DFT results

PBEsol run on As2In3Sb (P1), zinc substitutional on indium (ZnIn) (site 4 of 6), 1/12 substitution finished: a = 4.312 angstrom, b-axis length = 7.652 angstrom, lattice constant c = 11.60 angstrom, mean distance between the dopant and its 4 nearest neighbours = 2.548 angstrom, ΔV/V (per-atom volumes) = -2.254 %
PBE+D3(BJ) run on Sb2Se2Te (R3m), bismuth substitutional on tellurium (BiTe), doped with 25% bismuth and biaxially strained by +2% in the (0001) plane finished: a = 4.189 angstrom, lattice constant c = 27.81 angstrom, mean distance between the dopant and its 3 nearest neighbours = 3.026 angstrom, ΔV/V (per-atom volumes) = -0.641 %
PBEsol run on β-silicon nitride, carbon substitutional on nitrogen (CN) (site 1 of 2), 12.5% C-doped finished: a = 7.762 angstrom, lattice constant c = 2.884 angstrom, mean distance between the dopant and its 3 nearest neighbours = 1.835 angstrom, ΔV/V (per-atom volumes) = 2.630 %
PBE run on delafossite silver aluminate (R-3m) finished: a = 2.923 angstrom, lattice constant c = 18.55 angstrom [expt.: a = 2.89, c = 18.27 Å (3-layer polytype, powder)]
PBEsol run on RbCl (Cmmm), Ba substituting for Rb, under -1.2% of biaxial strain in the (110) plane, 12.5% Ba finished: a = 5.432 angstrom, b-axis length = 5.550 angstrom, lattice constant c = 3.841 angstrom, mean distance between the dopant and its 8 nearest neighbours = 3.265 angstrom, ΔV/V (per-atom volumes) = 0.443 %
PBE+D3(BJ) run on Bi3Sb3Te4Se2 (P3m1) finished: a = 4.294 angstrom, lattice constant c = 23.12 angstrom
r²SCAN run on GaIn2N3 (P3m1) finished: a = 3.420 angstrom, lattice constant c = 8.429 angstrom
r²SCAN run on In6P5As (C222), Ga substituting for In (next to 1 As and 3 P), 1 in 12 finished: a = 5.906 angstrom, b-axis length = 17.68 angstrom, lattice constant c = 5.906 angstrom, mean distance between the dopant and its 4 nearest neighbours = 2.426 angstrom, ΔV/V (per-atom volumes) = -1.904 %
r²SCAN run on P4Sr3 (Cc), sulfur substitutional on phosphorus (SP) (8-fold site), 1/16 substitution finished: a = 5.801 angstrom, b-axis length = 17.34 angstrom, lattice constant c = 7.867 angstrom, mean distance between the dopant and its 2 nearest neighbours = 2.543 angstrom, ΔV/V (per-atom volumes) = 0.571 %
PBEsol run on ordered In0.5Al0.5Sb (P3m1), gallium substitutional on aluminum (GaAl), -1% (0001) epitaxial strain, dopant fraction 1/9 finished: a = 4.425 angstrom, lattice constant c = 7.392 angstrom, mean distance between the dopant and its 4 nearest neighbours = 2.672 angstrom, ΔV/V (per-atom volumes) = -0.038 %
PBE run on Co7Ge6Hf4 (Im-3m), zirconium substitutional on hafnium (ZrHf), 25% Zr-doped finished: a = 7.850 angstrom, mean distance between the dopant and its 12 nearest neighbours = 2.806 angstrom, ΔV/V (per-atom volumes) = 0.409 %
r²SCAN run on AsCoLi (P4/nmm) finished: a = 3.708 angstrom, lattice constant c = 6.110 angstrom, density ρ = 5.566 g/cc, average nearest-neighbour interatomic distance = 2.445 angstrom, minimum nearest-neighbour distance = 2.323 angstrom
PBE run on alpha-NaFeO2-type NaInO2 (R-3m), under +2.4% of biaxial strain in the (0001) plane (on the ordered crystal's own axes) finished: a = 3.365 angstrom, lattice constant c = 16.39 angstrom [expt.: unstrained NaInO2 (rhombohedral delafossite, R-3m): a = 3.235 Å (hexagonal setting)]
PBEsol run on ordered Ga0.5Al0.5P (P3m1) finished: a = 3.846 angstrom, lattice constant c = 18.99 angstrom
PBE run on ordered Ge0.5Si0.5O2 (Cc), aluminum substitutional on silicon (AlSi), 25% Al-doped finished: a = 11.78 angstrom, b-axis length = 8.604 angstrom, lattice constant c = 5.247 angstrom, mean distance between the dopant and its 4 nearest neighbours = 1.752 angstrom, ΔV/V (per-atom volumes) = 4.059 %
r²SCAN run on ordered TiSi0.75Ge0.25 (Fmmm) finished: a = 7.284 angstrom, b-axis length = 7.587 angstrom, lattice constant c = 8.566 angstrom
PBEsol run on PtCuAl4 (R-3m) finished: a = 4.115 angstrom, lattice constant c = 20.25 angstrom, density ρ = 6.150 g/cc, average nearest-neighbour interatomic distance = 2.500 angstrom, minimum nearest-neighbour distance = 2.481 angstrom
r²SCAN run on ordered Ge0.875Si0.125 (P3m1), bismuth substitutional on silicon (BiSi), 1/4 substitution finished: a = 4.038 angstrom, lattice constant c = 13.14 angstrom, mean distance between the dopant and its 4 nearest neighbours = 2.704 angstrom, ΔV/V (per-atom volumes) = 3.502 %
PBE run on W2Mo (C2/m) finished: a = 10.05 angstrom, b-axis length = 3.174 angstrom, lattice constant c = 6.344 angstrom, density ρ = 16.04 g/cc, average nearest-neighbour interatomic distance = 2.747 angstrom, lattice angle β of the conventional cell = 108.4 degrees
PBEsol run on niobium pentoxide (Pmmn) finished: a = 3.807 angstrom, b-axis length = 12.82 angstrom, lattice constant c = 3.966 angstrom, density ρ = 4.560 g/cc, average nearest-neighbour interatomic distance = 1.843 angstrom, minimum nearest-neighbour distance = 1.761 angstrom [expt.: Nb2O5 (phase not stated): density = 4.7 g/cm³]
r²SCAN run on B4ReRu (P-6m2), copper substitutional on ruthenium (CuRu), 1/4 substitution finished: a = 2.908 angstrom, lattice constant c = 7.340 angstrom, mean distance between the dopant and its 8 nearest neighbours = 2.217 angstrom, ΔV/V (per-atom volumes) = -0.291 %
PBEsol run on GeN4SiSn (Pm), antimony substitutional on tin (SbSn) (site 1 of 2), 1/4 substitution finished: a = 8.008 angstrom, b-axis length = 3.115 angstrom, lattice constant c = 7.980 angstrom, mean distance between the dopant and its 4 nearest neighbours = 2.030 angstrom, ΔV/V (per-atom volumes) = 0.274 %
PBE+D3(BJ) run on lead tetrafluoride (I4/mmm) finished: a = 4.346 angstrom, lattice constant c = 8.206 angstrom [expt.: a = 4.247, c = 8.03 Å (diffraction)]
PBE run on L12 PdPt3 finished: a = 3.958 angstrom